Crystal & Symmetry & System & Functional & Result & expt. \\
\hline
ordered In0.25Ga0.75N & R3m & shear strain of +1.5% between the [1-100] and [11-20] directions & HSE & theoretical minimum vertical band gap 1.715 eV; strain-induced change in total energy 0.927 meV atom⁻¹; stress in shear 1.599 GPa & In0.25Ga0.75N (alloy, wurtzite, P63mc): band gap 2.71 eV (film, spectroscopic ellipsometry) \\
Sc3Y2GaN6 & P-6m2 & - & DSH & theoretical minimum vertical band gap 2.929 eV & - \\
frankdicksonite (barium difluoride) & - & (110) in-plane biaxial strain of +1.6%, no out-of-plane cell relaxation & evGW@r2SCAN & theoretical minimum vertical band gap 10.98 eV & unstrained BaF2 (fluorite, Fm-3m): smallest direct gap 11.0 eV (single crystal, Γ15-Γ1 interband transition, above exciton peak, reflection spectra) \\
ordered Ga0.25Al0.75N & P-43m & at 10 gigapascals & HSE & theoretical minimum vertical band gap 4.711 eV & Ga0.25Al0.75N (alloy, wurtzite, P63mc): band gap 5.25 eV (film, 300 K, deep-UV photoluminescence) \\
HfSeH2 & R-3m & under biaxial strain of -1% in the (0001) plane & r2SCAN+D3(BJ) & theoretical minimum vertical band gap 1.172 eV & - \\
CsBeP & P-6m2 & - & DFT-LDA & theoretical minimum vertical band gap 1.107 eV & - \\
Y2In2Se5S & Cm & uniaxial strain ∥ [001]: -4.5%, transverse dimensions constant & HSE06+D3(BJ) & theoretical minimum vertical band gap 1.424 eV; strain-induced change in total energy 15.23 meV atom⁻¹; σ (uniaxial, tension positive) -4.110 GPa & - \\
ScLiSSe & R3m & - & r²SCAN & theoretical minimum vertical band gap 2.457 eV & - \\
Zr2HfS2Se4 & P3m1 & constrained to the Zr2PtS2Se4 lattice & r2SCAN+rVV10 & theoretical minimum vertical band gap 1.197 eV & - \\
MgAl2Se4 & I422 & - & TASK & theoretical minimum vertical band gap 3.014 eV & - \\
CaSiO2S & P4mm & - & HSE & theoretical minimum vertical band gap 2.596 eV & - \\
BeZn2Te3 & Imm2 & - & HSE & theoretical minimum vertical band gap 2.790 eV & - \\
γ-InSe & R3m & -0.8% uniaxial strain along [11-20] & r2SCANh & theoretical minimum vertical band gap 1.307 eV & unstrained InSe (rhombohedral, R3m): smallest direct gap 1.35 eV \\
Li3TaTe4 & P-43m & - & DD-RSH-CAM & theoretical minimum vertical band gap 3.589 eV & - \\
ordered Al0.8Ga0.2N & Immm & (001) in-plane biaxial strain of -3.6%, no out-of-plane cell relaxation & HSE & theoretical minimum vertical band gap 4.845 eV & - \\
Ge3SnTe4 & R-3m & - & HSEsol & theoretical minimum vertical band gap 0.381 eV & - \\
PbZnS2 & Pmn21 & at 2 gigapascals & HSE & theoretical minimum vertical band gap 1.607 eV & - \\
BeCd3S2Se2 & R3m & - & HSE & theoretical minimum vertical band gap 1.864 eV & - \\
orthorhombic tridymite (SiO2) & C2221 & +2% biaxial strain in the (100) plane, other dimensions held & HSE & theoretical minimum vertical band gap 7.260 eV; strain-induced change in total energy 4.054 meV atom⁻¹; ⟨σ∥⟩ (tension positive) 2.084 GPa & unstrained SiO2 (P42/mnm): optical gap 8.75 eV (single crystal, 290 K, optical absorption threshold) \\
yavapaiite-type BaZrP2O8 & - & - & HSE & theoretical minimum vertical band gap 6.229 eV & - \\
K3PS4 (potassium tetrathiophosphate) & I-43m & - & SOGGA11-X & theoretical minimum vertical band gap 5.827 eV & - \\
wurtzite cadmium monosulfide & P63mc & uniaxial strain ∥ [0001]: +3%, transverse dimensions constant & GGA-PBEsol & theoretical minimum vertical band gap 0.967 eV & unstrained CdS (hexagonal, P63mc): band gap 2.42 eV \\
MgZnSi2Sb3P & P1 & +0.8% uniaxial strain along [001] & DD-r2SCANH & theoretical minimum vertical band gap 1.407 eV & - \\
N (elemental nitrogen) & C2/c & -1% [001] uniaxial strain & revPBE0 & theoretical minimum vertical band gap 10.56 eV & N2 (Pa-3): optical gap 8.5 eV (film, 6 K, VUV absorption) \\